Calculations on CdMgO6Sn2 (space group R3, No. 146) (biaxially strained by +3% in the (0001) plane) with HSE06@PBE yield a calculated smallest direct gap of 2.848 eV.
Calculations on cubic perovskite barium titanate (biaxially strained by +2% in the (001) plane) with HSE03 yield a calculated smallest direct gap of 2.852 eV. Experiment gives unstrained BaTiO3 (Pm-3m) a band gap of 3.41 eV (thermal gap from high-temperature equilibrium conductivity (above 600 C), conductivity minimum vs PO2).
Calculations on A-type lanthanum oxide with GW (G0W0 from PBE) yield a calculated smallest direct gap of 5.275 eV. Experimentally, La2O3 (C-form, Ia-3) has an optical gap of 5.6 eV (film, onset of strong absorption, UV absorption edge).
With HSE06@PBE, we obtain for Ag2GePbTe4 (space group Ama2, No. 40) (biaxially strained by -0.8% in the (001) plane) a calculated smallest direct gap of 1.001 eV.
With B3LYP, we obtain for hafnium oxide (space group P3_121, No. 152) a calculated smallest direct gap of 6.329 eV. As measured, HfO2 (phase not stated) has a smallest direct gap of 5.9 eV.
Calculations on GeO6Si2 (space group C222, No. 21) with r2SCAN yield a calculated smallest direct gap of 5.409 eV.
With HSE06, we obtain for Mg5O6Zn (space group Cm, No. 8) a calculated smallest direct gap of 4.681 eV.
Calculations on Pb3S7Zr2 (space group I4/mmm, No. 139) with PBEsol yield a calculated smallest direct gap of 0.977 eV.
With PBEsol, we obtain for wurtzite gallium arsenide a calculated smallest direct gap of 0.410 eV. In experiments on GaAs (F-43m), the band gap is 1.42 eV (300 K, bulk).
With PBEsol, we obtain for GaAl3O6 (space group R-3) (-1.5% uniaxial strain along [0001]) a calculated smallest direct gap of 4.931 eV. Measurements on GaAl3O6 (alloy, R-3c) find a band gap of 7.88 eV (film, XPS energy-loss onset).
Calculations on zirconia (space group P4_2/nmc, No. 137) (biaxially strained by +1.5% in the (110) plane) with PBEsol yield a calculated smallest direct gap of 4.042 eV. As measured, ZrO2 (tetragonal, P42/nmc) has a smallest direct gap of 5.87 eV (film, nanostructure, 5 nm layers in Al2O3 nanolaminate, Al2O3 absorption subtracted, optical transmission and reflection).
With HSE06, we obtain for wurtzite boron arsenide a calculated smallest direct gap of 3.112 eV. Measurements on BAs (zinc blende, F-43m) find a smallest direct gap of 4.12 eV (300 K, spectroscopic ellipsometry).